{"compound": "CaCl2", "space_group": "R-3m", "system": "Br substituting for Cl, 1 in 32", "method": "PBE+D3(BJ)", "calculated widest gap near the Fermi level [eV]": 5.086, "calculated gap between filled and empty levels [eV]": 5.086, "measured": "undoped CaCl2 (Pnnm): band gap = 10.5 eV (single crystal, XPS and quantum yield)"}
{"compound": "SiO2", "space_group": "P1", "system": "neutral Li interstitial, 24-atom cell", "method": "revPBE", "calculated widest gap near the Fermi level [eV]": 5.502, "calculated gap between filled and empty levels [eV]": 0.000, "measured": "undoped SiO2 (hexagonal, P3121): band gap = 8.9 eV (direct)"}
{"compound": "Cd3SSe3Zn", "space_group": "R3m", "system": "neutral Se monovacancy (V(Se)), 32-atom host supercell", "method": "vdW-DF-cx", "calculated widest gap near the Fermi level [eV]": 1.498, "calculated gap between filled and empty levels [eV]": 1.498}
{"compound": "Al3N8Sc5", "space_group": "C2/m", "system": "neutral Al monovacancy (V(Al)) (site 2 of 2), 32-atom host supercell", "method": "HSE06 hybrid DFT", "remark": "doubtful: the moment doesn't fit the electron count, so bands are partly filled on this k-mesh", "calculated widest gap near the Fermi level [eV]": 0.991, "calculated gap between filled and empty levels [eV]": 0.000, "net spin moment of the cell [μB]": 2, "largest spin moment on one atom [μB]": 0.295}
{"compound": "cubic O3SrTi", "space_group": "Pm-3m", "system": "neutral Sr monovacancy (V(Sr)), 40-atom host supercell", "method": "DFT (PBEsol)", "calculated widest gap near the Fermi level [eV]": 2.004, "calculated gap between filled and empty levels [eV]": 0.000, "measured": "undoped O3SrTi (perovskite, Pm-3m): band gap = 3.25 eV (indirect)"}
{"compound": "AlBN2", "space_group": "R3m", "system": "neutral N vacancy (next to 1 Al and 3 B), 28-atom cell", "method": "PBE0", "remark": "doubtful: the moment doesn't fit the electron count, so bands are partly filled on this k-mesh", "calculated widest gap near the Fermi level [eV]": 1.107, "calculated gap between filled and empty levels [eV]": 0.000, "net spin moment of the cell [μB]": 0.750, "largest spin moment on one atom [μB]": 0.082}
{"compound": "O6Si2Ti", "space_group": "C2", "system": "Nb substituting for Ti (Nb(Ti)), on 1 of 4 sublattice sites", "method": "PBE+U", "calculated widest gap near the Fermi level [eV]": 4.299, "calculated gap between filled and empty levels [eV]": 0.293}
{"compound": "chalcopyrite ZnGeP2", "space_group": "I-42d", "method": "BLYP", "calculated widest gap near the Fermi level [eV]": 1.283, "calculated gap between filled and empty levels [eV]": 1.283, "measured": "band gap = 2.2 eV (chalcopyrite, 298 K)"}
{"compound": "alpha-Ga2O3", "space_group": "R-3c", "method": "HSE06@PBE", "calculated widest gap near the Fermi level [eV]": 4.428, "calculated gap between filled and empty levels [eV]": 4.428, "measured": "band gap = 5.1 eV (α, corundum)"}
{"compound": "MgO2Pb", "space_group": "P4mm", "method": "vdW-DF-cx", "calculated widest gap near the Fermi level [eV]": 1.565, "calculated gap between filled and empty levels [eV]": 1.565}
{"compound": "FeSi-type RuSi", "method": "DFT (PBEsol)", "calculated widest gap near the Fermi level [eV]": 0.236, "calculated gap between filled and empty levels [eV]": 0.236, "measured": "band gap = 0.31 eV (activated resistivity)"}
{"compound": "CdHgSSe", "space_group": "R3m", "method": "HSEsol", "calculated widest gap near the Fermi level [eV]": 0.732, "calculated gap between filled and empty levels [eV]": 0.732}
{"compound": "Bi2GeSb2Te7", "space_group": "P3m1", "system": "neutral Bi monovacancy (V(Bi)) (site 1 of 2), 48-atom host supercell", "method": "HSE06 hybrid DFT", "remark": "doubtful: the moment doesn't fit the electron count, so bands are partly filled on this k-mesh", "calculated widest gap near the Fermi level [eV]": 0.482, "calculated gap between filled and empty levels [eV]": 0.000, "net spin moment of the cell [μB]": 0.503, "largest spin moment on one atom [μB]": 0.034}
{"compound": "Al3P2Sb", "space_group": "Cc", "method": "HSEsol", "calculated widest gap near the Fermi level [eV]": 1.761, "calculated gap between filled and empty levels [eV]": 1.761}
{"compound": "Al2N5Sc3", "space_group": "R-3m", "system": "In substituting for Al (In(Al)), on 1 of 8 sublattice sites", "method": "PBE0", "calculated widest gap near the Fermi level [eV]": 2.119, "calculated gap between filled and empty levels [eV]": 2.119}
{"compound": "Sb2Te3", "system": "Si substituting for Sb (Si(Sb)) in a sheet, 25% Si substitution", "method": "DFT-LDA", "calculated widest gap near the Fermi level [eV]": 0.404, "calculated gap between filled and empty levels [eV]": 0.000}
{"compound": "Al2PAs", "space_group": "Cm", "method": "DFT-LDA", "calculated widest gap near the Fermi level [eV]": 1.314, "calculated gap between filled and empty levels [eV]": 1.314}
{"compound": "Bi2InSbS2Te4", "system": "neutral Bi-on-S antisite (next to 3 Bi, 2 In and 1 Sb) in a sheet, 20-atom cell", "method": "DFT-LDA", "remark": "doubtful", "calculated widest gap near the Fermi level [eV]": 0.372}
{"compound": "HfS6Zr2", "system": "2D slab", "method": "DFT (PBE)", "calculated widest gap near the Fermi level [eV]": 1.106, "calculated gap between filled and empty levels [eV]": 1.106}
{"compound": "O2Sn", "space_group": "I4/m", "method": "PBE0@PBE", "calculated widest gap near the Fermi level [eV]": 4.281, "calculated gap between filled and empty levels [eV]": 4.281, "measured": "O2Sn (phase not stated): band gap = 3.5 eV (approximate value, undoped n-type)"}
{"compound": "GaInSe2", "space_group": "P3m1", "method": "HSE06@PBE", "calculated widest gap near the Fermi level [eV]": 0.987, "calculated gap between filled and empty levels [eV]": 0.987}
{"compound": "CeO2S2Zr", "space_group": "R3m", "system": "neutral Ce monovacancy (V(Ce)), 24-atom host supercell", "method": "PBE0", "calculated widest gap near the Fermi level [eV]": 2.509, "calculated gap between filled and empty levels [eV]": 2.509}
{"compound": "BaTe2", "space_group": "I4/mcm", "system": "Cs substituting for Ba (Cs(Ba)), 12.5% Cs substitution", "method": "PBE+D3", "calculated widest gap near the Fermi level [eV]": 0.567, "calculated gap between filled and empty levels [eV]": 0.000}
{"compound": "HfS4Se2Sn2", "system": "neutral Se monovacancy (V(Se)) (next to 3 Sn) in a sheet, 27-atom host supercell", "method": "vdW-DF-cx", "calculated widest gap near the Fermi level [eV]": 0.496, "calculated gap between filled and empty levels [eV]": 0.496}
{"compound": "C2SiTi", "space_group": "P63mc", "system": "Sb substituting for Ti (Sb(Ti)), 25% Sb substitution", "method": "r2SCAN meta-GGA", "remark": "doubtful: the moment doesn't fit the electron count, so bands are partly filled on this k-mesh", "calculated widest gap near the Fermi level [eV]": 0.777, "calculated gap between filled and empty levels [eV]": 0.000}
{"compound": "Y2Sc2InN5", "space_group": "C2/m", "system": "neutral Sc-on-Y antisite, 30-atom cell", "method": "DFT (PBE)", "calculated widest gap near the Fermi level [eV]": 0.770, "calculated gap between filled and empty levels [eV]": 0.770}
{"compound": "Ge3N8Si3", "space_group": "P-6", "system": "neutral Ge on the Si site (Ge(Si)), 28-atom host supercell", "method": "HSE06@PBE", "calculated widest gap near the Fermi level [eV]": 4.747, "calculated gap between filled and empty levels [eV]": 4.747}
{"compound": "ClNZn2", "space_group": "P3m1", "system": "+2% biaxial strain in the (0001) plane, indexed on the ordered cell", "method": "r2SCAN+D4", "calculated widest gap near the Fermi level [eV]": 0.353, "calculated gap between filled and empty levels [eV]": 0.353, "measured": "unstrained ClNZn2 (Pna21): band gap = 3.21 eV"}
{"compound": "GaIn2Se3", "space_group": "P1", "system": "Cd substituting for Ga (Cd(Ga)) (site 2 of 2), on 1 of 6 sublattice sites", "method": "r2SCAN+D3(BJ)", "calculated widest gap near the Fermi level [eV]": 0.775, "calculated gap between filled and empty levels [eV]": 0.000}
{"compound": "Al2AsSb", "space_group": "P-4m2", "method": "r2SCAN meta-GGA", "calculated widest gap near the Fermi level [eV]": 1.057, "calculated gap between filled and empty levels [eV]": 1.057}
{"compound": "SSeW", "space_group": "Pm", "system": "Cl substituting for S (Cl(S)) (site 4 of 4), 12.5% Cl substitution", "method": "rev-vdW-DF2", "calculated widest gap near the Fermi level [eV]": 0.670, "calculated gap between filled and empty levels [eV]": 0.000, "measured": "SSeW (P3m1): optical gap = 1.89 eV (film, 1 layer, 4 K, reflectance contrast and photoluminescence)"}
{"compound": "4H-CSi", "system": "P substituting for Si (P(Si)) (site 1 of 2), on 1 of 16 sublattice sites", "method": "DFT (PBE)", "calculated widest gap near the Fermi level [eV]": 2.042, "calculated gap between filled and empty levels [eV]": 0.000, "measured": "undoped CSi (4H, P63mc): band gap = 3.3 eV"}